At the PET-OMat-S (machine-learned potential) level, magnesium ruthenium phosphide (MgRuP₂) [R3m, #160] shows a lowest Γ-point phonon frequency excluding acoustic modes (imaginary reported as negative) of 63.94 cm-1. According to PBE+D3(BJ), WMoS2Se2 [P3m1] (-2.4% biaxial strain in the (0001) plane) has a calculated bandgap energy of 0.68 eV. Measurements on WMoS2Se2 (alloy, P63/mmc) find an optical gap of 1.74 eV (nanostructure, UV-Vis absorbance). According to DFT (PBEsol), V2AlC MAX phase [P63/mmc] (-1% biaxial strain in the (0001) plane) has a density of states within about 0.2 eV of the Fermi energy of 0.546 states/eV per atom, a strain energy per atom of 3.250 meV atom⁻¹ and an average in-plane normal stress (+ tensile, − compressive) of -3.831 GPa. At the MS2 level, Cd₅SSe₂Te₂ [Imm2, #44] shows an average volume per atom of 30.2 Å^3/atom.